DFT results

Crystal  Symmetry  Method  Average volume per atom [A^3/atom]  expt.
tetragonal La$_2$TiZnAs$_2$O$_2$  P$\bar{4}$m2, no. 115  GAM  19.9  -
BaSCl  C2/m  LDA  26.8  -
tetragonal BaVS$_2$H  P4/mmm, no. 123  PBEsol  18.0  -
monoclinic ZrTi$_2$Ta$_6$  C2/m, no. 12  PET-OMat-S (machine-learned potential)  18.5  -
orthorhombic RuSb  Pnma, no. 62  PBEsol  18.1  volume = 18.15 Å³/atom (diffraction)
trigonal Sn$_3$S$_3$Se$_2$Te  P3m1, no. 156  rev-vdW-DF2  25.4  -
hexagonal Ga$_3$O  P6$_3$22, no. 182  PBEsol  15.3  -
cubic La$_3$Cu$_4$Al$_4$  I$\bar{4}$3m, no. 217  SevenNet-l3i5 (machine-learned potential)  20.6  -